GW (G₀W₀@PBE) run on potassium hydride (#225) finished: computed band gap = 6.11 eV
PBEsol run on ReMoSSe3 (#156) (remark: doubtful: it includes the strain energy of another functional's geometry) finished: energy of formation = -0.44 eV/atom
AM05+U run on Mg2ZnO3 (#164), [0001] axis strained uniaxially by +1.6% (remark: without LO-TO splitting) finished: top optical phonon = 618 cm-1
GW (G₀W₀@LDA) run on CdZnSSe (#156) finished: computed smallest direct gap = 1.832 eV; vs expt.: Cd0.5Zn0.5S0.5Se0.5 (wurtzite, P63mc): band gap 2.43 eV (film, 300 K, optical transmission)
CHGNet 0.3.0 (machine-learned potential) run on TiRuPt2Si8 (Cmmm), at 12 GPa finished: volume = 14.5 Å³/atom
PBEsol run on CuGaSSe (#9), 8 GPa finished: longest distance from S to its first shell of neighbours = 2.251 Å, change in volume = -8.013 %
MACE-MPA-0 (machine-learned potential) run on tantalum monophosphide (#194) finished: energy of formation = -0.85 eV/atom
PBEsol run on HfVO4 (Cmmm), +2.25% uniaxial strain along [001] finished: density of states within about 0.2 eV of the Fermi level = 0.520 states/eV per atom, spin polarisation near the Fermi level = 99.99 %, largest spin moment on one atom = 1.018 μB, energy relative to the unstrained cell = 4.813 meV/atom, uniaxial stress, positive in tension = 6.577 GPa
vdW-DF run on ordered Hf0.5Zr0.5O2 (#115), 6 GPa finished: lowest optical phonon at the zone centre (negative if imaginary) = 64.82 cm⁻¹
LDA run on NbRuB (#189), at the lattice parameters of NbFeB finished: computed band gap = 0.00 eV; vs expt.: unstrained NbRuB (Pmma): band gap 0 eV (a metal, no gap)
PBEsol run on W4N3 (#139) finished: energy of formation = -0.10 eV/atom
PET-MAD-S 1.6 (machine-learned potential) run on LiPt4Au2Cd (#47), ε_biax = +2.4% in the (001) plane finished: energy relative to the unstrained cell = 6.512 meV/atom, mean in-plane stress, positive in tension = 2.548 GPa
PBE run on CsRbPtCl6 (#216), 4 GPa finished: computed band gap = 1.59 eV
PBEsol run on Li5AgCl6 (#164), [1-100] axis strained uniaxially by -1.5% (remark: doubtful) finished: longest distance from Cl to its first shell of neighbours = 2.718 Å
PBE run on AuCrTe2 (P-3m1), -2% biaxial strain in the (11-20) plane finished: volume = 23.5 Å³/atom
PBEsol run on Ni3Fe (#166) finished: density of states within about 0.2 eV of the Fermi level = 1.182 states/eV per atom, mean Fermi velocity = 2.741 10⁵ m/s, spin polarisation near the Fermi level = -68.24 %, largest spin moment on one atom = 2.451 μB; vs expt.: Ni3Fe (Pm-3m): ordered moment 3 μB (for Fe, ordered alloy, approximate value, neutron scattering)
PBEsol run on titanium(III) bromide, ultrathin sheet, isotropic in-plane strain of -1.5% finished: work function = 4.88 eV
EAM (force field) run on Ni2Cu5 (#12), ε_biax = -1% in the (001) plane finished: energy relative to the unstrained cell = 1.480 meV/atom, mean in-plane stress, positive in tension = -2.078 GPa
PET-OMat-S+D3(BJ) (machine-learned potential) run on Al8Te4Se3S (#156) finished: energy of formation = -0.46 eV/atom
PBEsol run on CoNiF4 (Cmmm) finished: net moment = 0.17 μB/atom
BLYP run on TaNbO5 (#6) finished: computed band gap = 1.64 eV
HSE06@PBE run on potassium aurate(III) (#63) finished: computed band gap = 3.37 eV
PET-OMat-S (machine-learned potential) run on B20 manganese silicide (#198), ε_biax = +0.5% in the (001) plane finished: energy relative to the unstrained cell = 0.640 meV/atom, mean in-plane stress, positive in tension = 1.748 GPa
PBE run on Pb2Rh2O5 (#123) finished: net moment = 0.19 μB/atom
PBEsol run on LiMg7 (#187), ε_biax = +1% in the (0001) plane finished: density of states within about 0.2 eV of the Fermi level = 0.387 states/eV per atom, energy relative to the unstrained cell = 1.038 meV/atom, mean in-plane stress, positive in tension = 0.789 GPa
SCAN run on Sr2Pd5Cd5 (P-6m2) (remark: doubtful: it includes the strain energy of another functional's geometry) finished: energy of formation = -0.44 eV/atom
LDA run on hafnium(IV) telluride (#164) (remark: without LO-TO splitting) finished: top optical phonon = 187 cm-1
AM05 run on L12 NaPb3 finished: Poisson's ratio (Hill average) = 0.345, longitudinal speed of sound in a polycrystal = 2.282 km/s, transverse speed of sound in a polycrystal = 1.110 km/s, elastic Debye temperature = 120.5 K
r2SCAN run on ZnTlAlO4 (#160) (remark: doubtful) finished: hole mass (harmonic mean over directions) = 1.808 m_e
PET-OMat-S (machine-learned potential) run on In2Ga8As5Sb5 (Cm), +1% biaxial strain in the (001) plane finished: volume = 28.4 Å³/atom
MEAM (force field) run on MnFeCo3Ni3 (#115), ε_biax = -1% in the (001) plane finished: volume = 11.2 Å³/atom
LDA run on PbSi3 (#42) finished: computed band gap = 0.00 eV